DFT results

| crystal | symmetry | system | functional | mean atomic volume [Å3/atom] | observed |
|---|---|---|---|---|---|
| InGaNAs | P3m1, #156 | - | PET-OMat-S (machine-learned potential) | 20 | - |
| PbCaTi2O6 | I-42m, #121 | - | DFT-r2SCAN | 12 | - |
| FeNiTe2 | P-3m1, #164 | -1.5% equibiaxial strain in (10-10) | DFT (LDA) | 17 | - |
| Ru3Co2NiAl6 | Cmmm, #65 | - | DFT-r2SCAN | 12 | - |
| Er3Cr2GeSi2 | Cmcm, #63 | - | DFT-PBE | 19 | - |
| AlB3P4 | P-43m, #215 | - | AM05 | 14 | - |
| Pb4S2SeTe | Pmmm, #47 | - | DFT (LDA) | 27 | - |
| CsRbSr2I6 | P4/mmm, #123 | external pressure of 1 GPa | SevenNet-l3i5 (machine-learned potential) | 50 | - |
| AgInPCl | P3m1, #156 | - | DFT-PBEsol | 26 | - |
| Ti3SiO8 | Pm, #6 | - | DFT-PBE | 16 | - |
| 2H-WSe2 | - | -2.4% equibiaxial strain in (0001) | DFT (LDA) | 19 | unstrained WSe2 (P63/mmc): volume 20.26 Å³/atom (diffraction) |
| TaW2N3 | P-6m2, #187 | -2% equibiaxial strain in (0001) | PET-OMAD-S (machine-learned potential) | 10 | - |